Compound; Symmetry; System; Theory; Remark; Result; measured
CuCd2GaS4; I-42m, #121; -; PET-MAD-S 1.6 (machine-learned potential); -; E_f -0.76 eV atom⁻¹; -
Mg3Se2Te; P-3m1, #164; -; PET-OMat-S (machine-learned potential); -; bulk modulus 55 GPa; -
NbP; P-6m2, #187; biaxially strained by +1.5% in the (0001) plane; GGA-PBEsol; -; minimum optical phonon frequency ω_min at the Γ point (imaginary modes negative) 339.1 cm⁻¹; -
CaMnCo10; P6/mmm, #191; with the lattice vectors of CaTiCo10; GGA-PBE; -; calculated E_gap 0.00 eV; -
zincblende HfC; -; -; GGA-PBE; -; Poisson's ratio νH in the Hill approximation 0.406; HfC (cubic, Fm-3m): Poisson's ratio 0.18
Ti5Pt5Ge3Si2; R3m, #160; -; SevenNet-0 (machine-learned potential); -; minimum optical phonon frequency ω_min at the Γ point (imaginary modes negative) 24.36 cm⁻¹; -
TiAsCl; P3m1, #156; +1% (0001) biaxial strain, out-of-plane dimension fixed; TASK; -; calculated E_gap 1.03 eV; -
Sn; P4/nmm, #129; uniaxial strain ε = +1% along [001]; LAK; doubtful: it relaxed to a cell whose proportions differ from the given one's by over 8%; "DOS within ~0.4 eV of EF 0.585 states/eV per atom; max. Γ phonon freq. (computed cell) 94.47 cm⁻¹; applied uniaxial stress (σ > 0 for tension) 1.002 GPa"; -
Zr4TiN5; R-3m, #166; biaxially strained by +0.5% in the (0001) plane; PET-OMat-S (machine-learned potential); -; cell volume per atom 11.7 A^3/atom; -
Fe2Pt3Ni3; Cmmm; -; MACE-MPA-0 (machine-learned potential); -; bulk modulus 216 GPa; -
BaHfO2S; P4/mmm; on the lattice of PbHfO2S; HSE06@PBE; -; calculated lowest direct band-gap energy E_dir 3.792 eV; -
Sn3SiO8; C2, #5; -; SevenNet-l3i5 (machine-learned potential); without LO-TO splitting; highest phonon wavenumber at q = 0 (without LO–TO splitting) 862 cm⁻¹; -
GeO; Cmc21, #36; P = 2 GPa; GLLB-SC; -; calculated lowest direct band-gap energy E_dir 3.359 eV; -
CrSb2; Pnn2, #34; uniaxial strain ε = -2.4% along [010]; GGA-PBEsol; -; "distance from Cr to its farthest first-shell neighbor 2.662 Å; mean ε_trans 0.613 %"; -
BaSr3; Fm-3m, #225; -; r²SCAN; -; cell volume per atom 57.8 A^3/atom; -
BN; Fmm2, #42; biaxially strained by +2.4% in the (010) plane; rev-vdW-DF2; -; "strain energy 32.19 meV/atom; mean in-plane stress σ∥ (positive = tensile) 23.00 GPa"; -
α-NaS; -; uniaxial strain ε = -1% along [1-100]; GGA-PBE; -; mean ε_trans 0.243 %; -
W2Se3S; -; 2D sheet; optB88-vdW; without LO-TO splitting; highest phonon wavenumber at q = 0 (without LO–TO splitting) 384 cm⁻¹; -
ferroelectric orthorhombic ZrO2; -; uniaxial strain ε = -1.6% along [001]; rigid-ion Morse (force field); -; "strain energy 3.964 meV/atom; applied uniaxial stress (σ > 0 for tension) -6.907 GPa"; -
CoGe; Pm-3m, #221; with the lattice vectors of CoFe; SevenNet-l3i5 (machine-learned potential); -; "elastic constant C11 237.9 GPa; elastic constant C12 245.6 GPa; elastic constant C44 70.38 GPa"; -
defect chalcopyrite CdGa2Se4; I-4, #82; -; PBE+D3; -; average electron effective mass 0.14 m₀; electron mass 0.14 m_e (single crystal, 13 K, analysis of measured exciton spectra)
Hf2WMo3N6; P3m1, #156; biaxially strained by -1.5% in the (0001) plane; PET-OMAD-S (machine-learned potential); -; cell volume per atom 10.2 A^3/atom; -
Ba2ZrTe4; I4/mmm, #139; biaxially strained by -1.6% in the (001) plane; GGA-PBEsol; -; "strain energy 5.518 meV/atom; mean in-plane stress σ∥ (positive = tensile) -1.433 GPa"; -
orthorhombic Ca2Si; Pnma; -1% uniaxial strain along [010]; GGA-PBEsol; -; "distance from Ca to its farthest first-shell neighbor 3.197 Å; mean ε_trans 0.371 %"; -
Cs2RbFeF6; Fm-3m, #225; -; PBE+U; -; unit-cell parameter a 9.384 Å; -
RuNi3Si2; P-3m1, #164; -; GGA-PBE; -; "unit-cell parameter a 3.930 Å; unit-cell parameter c 5.182 Å; volumetric mass density 7.986 g/cc; average nearest-neighbor distance 2.373 Å"; -
In2Cu; Fm-3m, #225; uniaxial strain ε = +1.6% along [001]; r2SCAN+D3(BJ); -; calculated E_gap 0.00 eV; -
Ge; P43212; -1.2% uniaxial strain along [110]; GFN1-xTB (tight binding); -; "strain energy 0.920 meV/atom; applied uniaxial stress (σ > 0 for tension) -1.091 GPa"; -
Sc3GaAl4N8; R-3m, #166; -; PET-MAD-S 1.6+D3(BJ) (machine-learned potential); -; cell volume per atom 9.4 A^3/atom; -
Li2NbBiO6; R3, #146; R3 configuration, 50% heteroatomic pairs; GGA-PBEsol; -; calculated E_gap 0.00 eV; -
L12 La3In; Pm-3m, #221; +2% (110) biaxial strain, out-of-plane dimension fixed; GGA-PBE; -; "average nearest-neighbor distance 3.590 Å; smallest first-neighbour distance of lanthanum 3.590 Å; distance from La to its farthest first-shell neighbor 3.662 Å"; -
Mn6AgZnN2; P4/mmm; +2% uniaxial strain along [110]; RPBE; -; "DOS within ~0.2 eV of EF 0.809 states/eV per atom; spin polarization near the Fermi level -4.53 %; maximum spin magnetic moment on a single atom 3.035 Bohr magnetons"; -